Calculated properties

Q: What does rev-vdW-DF2 give for SiC (space group #187) (uniaxially strained by +0.5% along [11-20])?
A: The volume is 13.8 Å³ per atom.
When unstrained SiC (R3m) is measured, the volume is 10.35 Å³/atom (diffraction).

Task: estimate the optPBE-vdW result for AgLuMg2 (space group #216) (remark: without LO-TO splitting).
Answer: highest zone-center phonon 241 cm⁻¹

Q: What does WC give for HfRuFe4 (space group F-43m)?
A: The magnetic moment is 1.71 μB per atom.

Q: What does r2SCAN give for Ba2ZrTiO6 (space group Fm-3m) (-0.75% uniaxial strain along [111])?
A: The volume is 13.7 Å³ per atom.

Q: What does HSE06 give for PdPtFeTa (space group #119)?
A: The lowest optical phonon at the zone centre (negative if imaginary) is 98.41 cm⁻¹.

Q: What does PBEsol give for RbBa2TaO5 (space group Immm) (remark: doubtful: two programs disagree under PBEsol)?
A: The static dielectric constant is 31.7.

Q: What does PBEsol give for Sr2Cu (space group I4/mmm) (on the lattice of Sr2Au)?
A: The resistivity from phonons at 300 K (in the basal plane) is 27.56 μΩ cm, the resistivity from phonons at 300 K (along c) is 23.87 μΩ cm, the electron-phonon coupling constant λ is 0.362 and the electrons' mean free path at 300 K is 6.854 nm.

Q: What does LDA give for YSi2 (space group #12)?
A: The density of states within about 0.2 eV of the Fermi level is 0.387 states/eV per atom.

Q: What does PBEsol give for Pd5Ru (space group #189) (uniaxially strained by +1.5% along [11-20])?
A: The lowest optical phonon at the zone centre (negative if imaginary) is 98.90 cm⁻¹.

Q: What does PBEsol give for TaHf3N4 (space group #187)?
A: The density of states within about 0.2 eV of the Fermi level is 0.332 states/eV per atom.

Task: estimate the PBEsol result for Pt3HfMg2 (space group #123).
Answer: bulk modulus 150 GPa

Task: estimate the PBEsol result for Cu2LiY3 (space group #123).
Answer: resistivity times mean free path, ρλ (in the basal plane) 12.18 10⁻¹⁶ Ω m², resistivity times mean free path, ρλ (along c) 19.18 10⁻¹⁶ Ω m², Poisson's ratio (Hill average) 0.259, longitudinal speed of sound in a polycrystal 4.170 km/s, transverse speed of sound in a polycrystal 2.377 km/s and elastic Debye temperature 282.5 K

Task: estimate the PBEsol result for BAl2As2Sb (space group #6).
Answer: lowest optical phonon at the zone centre (negative if imaginary) 63.75 cm⁻¹

Task: estimate the HSE12 result for Cu2PbSrAs2 (space group #164).
Answer: lowest optical phonon at the zone centre (negative if imaginary) 46.71 cm⁻¹

Task: estimate the LDA result for PbMg2Se4 (space group #121) (remark: doubtful: the gap is so narrow that the bands may be inverted).
Answer: hole mass (harmonic mean over directions) 0.160 m_e

Task: estimate the PBEsol result for ZnCuHfSc (space group #99).
Answer: formation energy -0.22 eV per atom

Q: What does r2SCAN give for TiNb5In2 (space group I4/mmm)?
A: The volume is 18.6 Å³ per atom.

Task: estimate the rVV10 result for TaO2H (space group #160) (remark: without LO-TO splitting).
Answer: highest zone-center phonon 2072 cm⁻¹

Q: What does SG4 give for V4ZnC2S (space group P-6m2)?
A: The volume is 11.3 Å³ per atom.

Task: estimate the BEEF-vdW result for AgKSe (space group #194).
Answer: calculated band gap 0.20 eV

Task: estimate the SCAN+rVV10 result for ZrBi2MgO6 (space group #148).
Answer: calculated smallest direct gap 2.811 eV

Task: estimate the PBEsol result for VCrIr3Mn3 (space group P-6m2) (+2% uniaxial strain along [11-20]).
Answer: density of states within about 0.2 eV of the Fermi level 1.322 states/eV per atom, energy relative to the unstrained cell 6.171 meV/atom and uniaxial stress, positive in tension 7.674 GPa

Q: What does r2SCAN give for orthorhombic VInO4 (uniaxially strained by +0.8% along [100])?
A: The longest distance from V to its first shell of neighbours is 1.776 Å and the mean transverse strain is -0.353 %.

Task: estimate the PBEsol result for Ga2LaMg (space group #123) (remark: doubtful).
Answer: mean Fermi velocity 5.461 10⁵ m/s

Q: What does vdW-DF2 give for AlRh3 (space group #221)?
A: The density of states within about 0.2 eV of the Fermi level is 1.073 states/eV per atom and the mean Fermi velocity is 3.027 10⁵ m/s.

Task: estimate the PBEsol result for SnSi7 (space group Cm) (+1.6% biaxial strain in the (001) plane).
Answer: lowest optical phonon at the zone centre (negative if imaginary) 68.63 cm⁻¹

Task: estimate the r2SCAN result for Ga2SbBi (space group #122).
Answer: volume 30.4 Å³ per atom

Task: estimate the HSE06 result for GaInAsP (space group #160).
Answer: volume 24.6 Å³ per atom

Task: estimate the MACE-MPA-0 (machine-learned potential) result for Ag3Na2Br5 (space group #12).
Answer: lowest optical phonon at the zone centre (negative if imaginary) 32.20 cm⁻¹

Q: What does PET-OMat-S (machine-learned potential) give for half-Heusler RuZrTe?
A: The bulk modulus is 119 GPa.

Task: estimate the mTASK result for ordered Mg0.4Cd0.6S (space group #44) ((100)-plane biaxial strain: -1%).
Answer: calculated smallest direct gap 3.790 eV

Q: What does r2SCAN+D3(BJ)-ATM give for Rb2TlInO4 (space group P2/m) (+2% biaxial strain in the (010) plane)?
A: The lowest optical phonon at the zone centre (negative if imaginary) is 67.94 cm⁻¹, the mean electronic relative permittivity is 4.201 and the long-wavelength refractive index (mean over directions) is 2.050.